Task: estimate the HISS+SOC result for a sheet of MgSnAt4 (C2/m) (1 layer).
Answer: computed smallest direct gap 2.218 eV

In the lab, Bi2OS2 (P4/nmm) shows an optical gap of 0.99 eV (from a Tauc plot that assumes a direct transition, at an unstated temperature, by diffuse reflectance, on a powder).
Q: What does HSE06+D3 give for a sheet of Bi2OS2 (C2/m) (2 layers)?
A: The computed smallest direct gap is 2.564 eV.